Simulation summary

## PbAgLiK2O4 (Cm), cell parameters taken from K2NaLiPbO4
LDA results
theoretical direct gap E_g,dir: 0.218 eV

## stannite-type SnCdCu2Se4
rSCAN results
remark: doubtful: it includes the strain energy of another functional's geometry
formation enthalpy: -0.4 eV/atom

## TiV3C3 (R3m), +1.5% biaxial strain in the (0001) plane
GAM results
DOS within ~0.2 eV of E_F: 0.732 states/eV per atom
strain energy per atom: 4.624 meV atom⁻¹
⟨σ_∥⟩ (tension positive): 5.113 GPa

## monoclinic TaBiBa2O6, uniaxial [010] strain of -4.5%
PBE0 results
theoretical direct gap E_g,dir: 3.983 eV
lab value: TaBiBa2O6 (R-3): band gap 3.2 eV (film, 40 nm, optical absorption)

## Cr6FePt5 (Immm), on the lattice of Cr6FeCo5
SCAN+rVV10 results
remark: doubtful: a control may not isolate what it is meant to, or may not be quite as described
total magnetic moment per atom: 0.4 μ_B/atom

## rubidium lithium iridium chloride RbLiIrCl6 (P312)
PBEsol results
DOS within ~0.4 eV of E_F: 0.627 states/eV per atom
near-E_F spin polarization: -32.20 %
largest atomic spin magnetic moment: 0.567 μ_B

## ScZrNi4Al2 (P-6m2)
HSEsol results
theoretical band gap: 0.0 eV

## SnGe2SSe5 (Cm)
r2SCAN+D3(BJ) results
theoretical direct gap E_g,dir: 0.865 eV

## Y4GeBiSe2 (Imma), pressurized to 1.5 GPa
PBEsol results
atomic volume: 25 Å³ per atom

## copper manganese hafnium sulfide Cu2MnHfS4 (I-42m)
r2SCAN results
hole effective mass m_h* harmonically averaged over directions: 1.496 m₀
largest atomic spin magnetic moment: 4.280 μ_B

## platinum selenide Pt3Se4 (C2/m)
HSE12s results
DOS within ~0.2 eV of E_F: 0.284 states/eV per atom

## niobium tin telluride Nb2Sn3Te10 (P-3m1)
HSE06 results
DOS within ~0.4 eV of E_F: 0.380 states/eV per atom

## manganese gold cobalt germanide MnAuCoGe (F-43m)
PBEsol results
atomic volume: 14 Å³ per atom

## V2Pd3Zn intermetallic (P4/mmm)
SOGGA11 results
formation enthalpy: -0.4 eV/atom

## Ti2Hf3S5Se5 (Cm), biaxial ε_∥ = -1%, (010) plane
rVV10 results
remark: doubtful: the gap is so narrow that the bands may be crossed or inverted
theoretical band gap: 0.0 eV

## monoclinic PdSe2
rVV10 results
v_t (polycrystal): 1.972 km s⁻¹
θ_D^el: 235.4 K

## titanium zirconium oxide Ti3ZrO (Pm-3m)
r2SCAN+rVV10 results
atomic volume: 15 Å³ per atom

## TiAg2Al intermetallic (P4/mmm)
HSE06 results
atomic volume: 17 Å³ per atom

## C6H6N2O4S (Cc), pressurized to 1.5 GPa
r2SCAN+D3(BJ) results
remark: doubtful
hole effective mass m_h* harmonically averaged over directions: 2.514 m₀

## AlIn5P5Sb (Pmm2), uniaxial [100] strain of -2%
r2SCAN results
effective mass of electrons: 0.09 m₀

## copper zinc zirconium sulfide Cu2ZnZrS4 (Pmn21)
r2SCAN results
atomic volume: 20 Å³ per atom

## TaYMgCaO6 (F-43m)
rMS-RPBEl results
hole effective mass m_h* harmonically averaged over directions: 1.143 m₀

## FeAu2Ag6 intermetallic (C2/m)
LDA results
remark: doubtful: it includes the strain energy of another functional's geometry
formation enthalpy: 0.1 eV/atom

## VAu intermetallic (P4/mmm), uniaxial [001] strain of +1.5%
r2SCAN results
mean Fermi velocity ⟨v_F⟩: 3.553 10⁵ m/s
strain energy per atom: 0.683 meV atom⁻¹

## CoPtNi2 intermetallic (I-4m2)
PET-OMat-S (machine-learned potential) results
lowest ω_opt(Γ) (< 0 if imaginary): 150.5 cm^-1

## potassium sodium manganese chloride KNaMnCl6 (P312)
PBEsol results
remark: without LO-TO splitting
highest Γ-point phonon frequency: 339 cm^-1

## Hf3TiN2 (Amm2), +1% biaxial strain in the (001) plane
PBEsol results
DOS within ~0.2 eV of E_F: 0.449 states/eV per atom
strain energy per atom: 4.048 meV atom⁻¹
⟨σ_∥⟩ (tension positive): 4.570 GPa

## niobium molybdenum oxide Nb2MoO8 (Cmm2)
GW (G₀W₀@PBEsol) results
theoretical direct gap E_g,dir: 3.137 eV

## Ge3Cl2Br4 (P-3m1), biaxial ε_∥ = +3.6%, (0001) plane
LDA results
effective mass of electrons: 0.46 m₀

## skippenite (Bi2Se2Te) (R-3m), +3% biaxial strain in the (11-20) plane
HSE06+D3 results
theoretical direct gap E_g,dir: 1.430 eV
hole effective mass m_h* harmonically averaged over directions: 0.457 m₀
strain energy per atom: 8.491 meV atom⁻¹
⟨σ_∥⟩ (tension positive): 1.349 GPa
lab value: unstrained Bi2Se2Te (alloy, R-3m): band gap 0.25 eV (ARPES at 10-80 K)

## Nb15Co intermetallic (Cmmm), +1.6% strain along [010], no Poisson relaxation
r2SCAN results
DOS within ~0.4 eV of E_F: 1.153 states/eV per atom
strain energy per atom: 2.947 meV atom⁻¹
uniaxial stress (tension positive): 3.280 GPa

## vanadium nickel germanide VNi7Ge2 (I4/mmm), pressurized to 4 GPa
r2SCAN results
atomic volume: 12 Å³ per atom